DFT results

r2SCAN meta-GGA run on RbAu2PS4 [I222] finished: theoretical minimum direct energy gap = 2.08 eV
HSE06 hybrid DFT run on monoclinic CdAu₂O₂ [No. 15] finished: theoretical minimum direct energy gap = 0.51 eV
HSE06 hybrid DFT run on rhombohedral Ra₃Ho₄O₉ [No. 155] (remark: 4f levels left out) finished: theoretical minimum direct energy gap = 4.41 eV
HSE06 hybrid DFT run on tetragonal TlSe finished: theoretical minimum direct energy gap = 1.08 eV [measured: smallest direct gap 0.99 eV (in the basal plane, polarised optical measurement)]
HSE06 hybrid DFT run on trigonal Mg₂FeH₆ [No. 164] finished: theoretical minimum direct energy gap = 3.56 eV
HSE06 hybrid DFT run on orthorhombic NaCuS [No. 62] finished: theoretical minimum direct energy gap = 2.65 eV
HSE06 hybrid DFT run on tetragonal Sm₂Be₂SiO₇ [No. 113] (remark: 4f levels left out) finished: theoretical minimum direct energy gap = 6.87 eV
HSE06 hybrid DFT run on RbLiAg3Cl5 [P1] finished: theoretical minimum direct energy gap = 3.30 eV, theoretical density = 3.75 g/cm³, energy above the lowest-energy combination of other phases = 24 meV per atom
HSE06 hybrid DFT run on beta-ZnP₂O₆ finished: theoretical minimum direct energy gap = 7.02 eV
r2SCAN meta-GGA run on tetragonal Sr₂CoN₂ [No. 139] finished: theoretical minimum direct energy gap = 0.78 eV
r2SCAN meta-GGA run on Cd2V2O7 [C2/m] finished: theoretical minimum direct energy gap = 3.07 eV
HSE06 hybrid DFT run on CsSrBrCl2 [Cmcm] finished: theoretical minimum direct energy gap = 6.09 eV
HSE06 hybrid DFT run on hexagonal RbCdAs [No. 194] finished: theoretical minimum direct energy gap = 0.48 eV
rev-vdW-DF2 run on OsN2Br2 [Fmm2] finished: theoretical minimum direct energy gap = 1.39 eV
HSE06 hybrid DFT run on orthorhombic HgBr₂ [No. 62] finished: theoretical minimum direct energy gap = 3.28 eV [measured: HgBr2 (Cmc21): band gap 3.3 eV]
HSE06 hybrid DFT run on orthorhombic Bi₂O₂Se [No. 62] finished: theoretical minimum direct energy gap = 2.23 eV